Simulation summary

crystal; symmetry; system; experimental value; functional; remark; result
LuSH; P4/nmm; neutral H interstitial, 24-atom cell, from the pure elements; -; PBE; doubtful: the cell, or its vacuum, may be too small for this result; formation energy 2.0 eV
Sn₃GeC₄; -; ultrathin sheet; -; PBE; -; formation energy from the elements 1.3 eV per atom
InGa₅P₃As₃; P31m; (10-10) surface, 12.0 Å slab; -; PBE; -; IP 5.2 eV
Cu2InAlO4; Pnnm; -; -; MACE-MPA-0+D3(BJ) (machine-learned potential); -; bulk modulus 149 GPa
PdPt₂Co₃O₆; C2/m; (0 1 0) surface, 4.2 Å slab; -; PBEsol; -; surface energy γ 1.8 J m-2
WMoSe₄; P-6m2; Ta_W, substituted fraction x = 1/4; -; rev-vdW-DF2; -; substitutional energy -0.7 eV
NbZrO₄; P-4m2; Si_Nb, doped at 1 in 4, biaxially strained by -2.4% in the (001) plane; -; PBE; doubtful: it includes the strain energy of another functional's geometry; substitutional energy -1.2 eV
Ga₄AlSb₅; Imm2; (1 0 0) surface, 4.3 Å slab; Al0.2Ga0.8Sb (alloy, F-43m): band gap = 0.94 eV (300 K, cast ingot, p-type 8.6e17 to 2.8e18 cm-3, optical); LDA; -; calculated E_gap 1.0 eV
Ga₂AlP₃; P3m1; S_P (site 3 of 6), 5.56% S-doped; -; PBEsol; -; "lattice parameter a 3.844 Å; c-axis length 18.96 Å; mean distance between the dopant and its 4 nearest neighbours 2.423 Å; lattice volume change on a per-atom basis 0.065 %"
Mg₂SnCdSe₄; P4/mmm; Al_Cd, substituted fraction x = 1/4; -; LDA; -; electronic density of states near the Fermi level (within about 0.4 eV) 0.102 states/eV per atom
HfWN₂; P-6m2; (11-20) surface, 8.7 Å slab; -; LDA; -; electronic density of states near the Fermi level (within about 0.2 eV) 0.456 states/eV per atom
Al4PBi2Sb; P3m1; (11-20) surface, 10.8 Å film; -; PBE; -; "average distance from each atom to its closest neighbor 2.588 Å; distance between the top and bottom atomic planes of the slab 9.657 Å; separation of the closest pair of atoms 2.306 Å"
Ga3AlN4; C2/m; (010) surface, 6.0 Å film; -; r2SCAN+D4; -; IP 4.8 eV
gamma-lithium aluminium oxide; -; (0 0 1) surface, 4.7 Å slab; -; HSE06; -; calculated E_gap 5.0 eV
MgZn₄Te₅; R3m; -; -; PBE; -; calculated E_gap 1.1 eV
Cs₂AgAlCl₆; Fm-3m; Ag_Al⁰, supercell of 40 atoms; -; PBEsol; -; "calculated largest Eg near the Fermi energy 1.587 eV; calculated occupied-unoccupied gap 0.000 eV"
Ga₅P₃As₂; Cm; V_Ga⁰ (site 1 of 5), supercell of 30 atoms; -; PBEsol+D3(BJ); doubtful: the moment doesn't fit the electron count, so bands are partly filled on this k-mesh; "M_tot per cell 0.541 Bohr magnetons; highest spin moment of any atom 0.125 Bohr magnetons"
Hf3ZrSe5Te3; Pm; I substituting for Se (site 2 of 5), 1 in 10; -; PBE+D3(BJ); doubtful; "M_tot per cell 0.378 Bohr magnetons; highest spin moment of any atom 0.067 Bohr magnetons"
HfTa₂C₃; P2/m; Nb_Ta (site 2 of 3), 12.5% Nb-doped; -; PBEsol; -; electronic density of states near the Fermi level (within about 0.4 eV) 0.289 states/eV per atom
Ir₄SiGe₃; R3; -; -; r2SCAN; -; electronic density of states near the Fermi level (within about 0.4 eV) 0.171 states/eV per atom
HgSnNP; P3m1; -; -; PBEsol; doubtful: it includes the strain energy of another functional's geometry; formation energy from the elements 0.3 eV per atom
rhombohedral elemental antimony; R-3m; Cᵢ⁰, pure-element reservoirs, 32-atom supercell; -; PBEsol; -; formation energy 3.6 eV
BeSnAs2; R3m; -; -; PET-MAD-S 1.6 (machine-learned potential); -; bulk modulus 62 GPa
6R-tantalum disulphide; R3m; ultrathin sheet, 4 ML; -; PBE+D3(BJ); -; "average distance from each atom to its closest neighbor 2.466 Å; thickness between the outermost atoms 20.59 Å; mean layer spacing 5.826 Å"
tetra-auricupride (AuCu); -; -; volume = 14.39 Å³/atom (diffraction); EAM (force field); doubtful: it relaxed to a cell whose proportions differ from the given one's by over 8%; mean atomic volume 14 Å³ per atom
Si2N2O; -; (010) film, about 8 Å thick; -; HSE06@PBE; -; calculated E_gap 4.5 eV
Si₄C₃Ge; Amm2; Ga_Si (next to 4 C), substituted fraction x = 1/16; -; PBEsol; -; substitutional energy -0.5 eV
HfS₂ (hafnium(IV) sulfide); P6₃/mmc; ultrathin sheet, number of layers: 1; -; rVV10; -; conduction band minimum below the vacuum level 5.9 eV
Ga₃Al₂AsSb₄; Cm; (0 1 0) surface, 8.6 Å slab; -; LDA; doubtful: it includes the strain energy of another functional's geometry; surface energy γ 0.7 J m-2
YSc₂F₉; P-3m1; -; -; PBE; -; static dielectric constant ε0 8
IrPt; P4/mmm; -; -; LDA (VWN); doubtful: it includes the strain energy of another functional's geometry; ΔE_mix vs. Fm-3m Pt and Fm-3m Ir 111.8 meV/atom
GaAl₅P₆; P1; Oᵢ⁰, pure-element reservoirs, 48-atom supercell; -; PBEsol; -; formation energy -1.9 eV